With GW (G0W0@PBEsol), we obtain for SrGaSiH in P3m1, trigonal a computed bandgap of 0.71 eV. Calculations on BaAu₂ in P6/mmm, hexagonal (biaxially strained by +1% in the (10-10) plane, cell otherwise fixed) with optB88-vdW yield a density of electronic states g(E) within roughly 0.2 eV on either side of the Fermi level of 0.321 states/eV per atom, a mean carrier speed at the Fermi energy of 6.263 10⁵ m/s, a strain energy of 1.529 meV/atom and an average of the two in-plane principal stresses (tension taken as positive) of 0.976 GPa. With r²SCAN, we obtain for wurtzite SiGe in P6₃mc, hexagonal (biaxially strained by +3.6% in the (0001) plane, cell otherwise fixed) a strain energy of 34.78 meV/atom and an average of the two in-plane principal stresses (tension taken as positive) of 6.839 GPa. Calculations on HfNiGe in F-43m, cubic with PBEsol yield a lowest zone-center optical phonon frequency (negative if imaginary) of 200.1 cm-1 and a refractive index difference n_e − n_o of 0.000. With PET-OMAD-S+D3(BJ) (machine-learned potential), we obtain for fluorite-type BaF₂ (P = 8 GPa) an average volume per atom of 17.2 Å3/atom. Experimentally, BaF2 (Fm-3m) at ambient pressure has a volume of 19.86 Å³/atom (diffraction). With PBEsol on HSE06 bands + spin-orbit coupling, we obtain for InGaP₂ in P3m1, trigonal a basal-plane hole mobility at room temperature of 208.6 cm²/(V s), a μ_h along c at room temperature of 110.5 cm²/(V s), a μ_p (∥ stress, 300 K) of 110.5 cm²/(V s) and an average hole mobility perpendicular to the stress at room temperature of 208.6 cm²/(V s). In the lab, Ga0.5In0.5P (alloy, F-43m) shows a hole mobility of 40 cm²/(V s) (1e+18 carriers per cm³, 300 K, p-type, Zn-doped). With PBEsol, we obtain for L12 PdCu3 in Pm-3m (+0.8% biaxial strain in the (001) plane) (remark: without LO-TO splitting) a highest Γ-point phonon frequency of 250 cm-1. Calculations on Mo₂CSi in P-6m2, hexagonal with r²SCAN yield a formation energy per atom of -0.10 eV atom⁻¹. Calculations on CsK3Cl4 in Pm-3m with HSE06 yield a computed bandgap of 5.90 eV. Calculations on NbMoN₂ in P6₃/mmc, hexagonal with PBEsol yield a lowest zone-center optical phonon frequency (negative if imaginary) of 142.0 cm-1. Calculations on RuIr in P-6m2 with vdW-DF-cx yield a formation energy per atom of -0.04 eV atom⁻¹. With AM05, we obtain for zinc-blende InP (+0.75% equibiaxial strain in (001)) a computed minimum direct energy gap of 0.556 eV. As measured, unstrained InP (cubic (-43m), F-43m) has a band gap of 1.35 eV. Calculations on ThCr2Si2-type BaRu₂As₂ with SCAN yield an average volume per atom of 21.2 Å3/atom. With PBEsol, we obtain for Na in R-3m a computed bandgap of 0.00 eV. Experimentally, Na (bcc, Im-3m) has a band gap of 0 eV (a metal, no gap). Calculations on CaCN2 in C2/m with PET-OMAD-S (machine-learned potential) yield a bulk modulus K of 71 GPa. Calculations on NaHgF2 in R-3m with r²SCAN yield a crystallographic density D_x of 6.883 g cm⁻³, an average nearest-neighbor distance ⟨d_NN⟩ of 2.246 Å, a length of lattice vector a of 3.223 Å, a c-axis lattice parameter of 21.04 Å and an average Hg-site bond length (2 nearest neighbors) of 2.255 Å. Calculations on TiAgIrAl in F-43m, cubic with LDA yield a computed bandgap of 0.00 eV. With r²SCAN, we obtain for PtCu2Al in P-3m1 a formation energy per atom of -0.17 eV atom⁻¹. With PBEsol, we obtain for ZrRuPtSi₂ in I-4m2, tetragonal a lowest zone-center optical phonon frequency (negative if imaginary) of 110.0 cm-1, a phonon resistivity ρ_ph perpendicular to c at room temperature of 26.30 μΩ cm, a ρ_c (phonon-limited, 300 K) of 13.07 μΩ cm, an electron-phonon coupling parameter of 0.401 and an electron mean free path at room temperature of 7.067 nm. Calculations on Pb₂SnS₂Se in P-3m1, trigonal with rev-vdW-DF2 yield a lowest zone-center optical phonon frequency (negative if imaginary) of 18.74 cm-1. Calculations on NbRu₂Ta in Fm-3m, cubic with PBEsol (remark: without LO-TO splitting) yield a highest Γ-point phonon frequency of 150 cm-1. With PBE, we obtain for Rb₃As in P6₃/mmc, hexagonal (using the K₃As cell parameters) a computed bandgap of 0.00 eV. With PBEsol+D3(BJ), we obtain for AlBAs₂ in R3m, rhombohedral (+0.8% equibiaxial strain in (0001)) an average volume per atom of 17.9 Å3/atom. With PBEsol, we obtain for AlB2-type TiB₂ in P6/mmm, hexagonal (biaxially strained by -4.5% in the (0001) plane, cell otherwise fixed) a density of electronic states g(E) within roughly 0.2 eV on either side of the Fermi level of 0.112 states/eV per atom, a polarization-averaged intraband plasma energy of 4.119 eV, a bare in-plane plasma frequency ω_p,ab of 4.173 eV, an intraband plasma frequency ω_p (E ∥ c) of 4.011 eV, a product of resistivity and electron mean free path, averaged over directions of 20.90 10⁻¹⁶ Ω m² and an in-plane ρ_0 × λ (⊥ c) of 19.92 10⁻¹⁶ Ω m².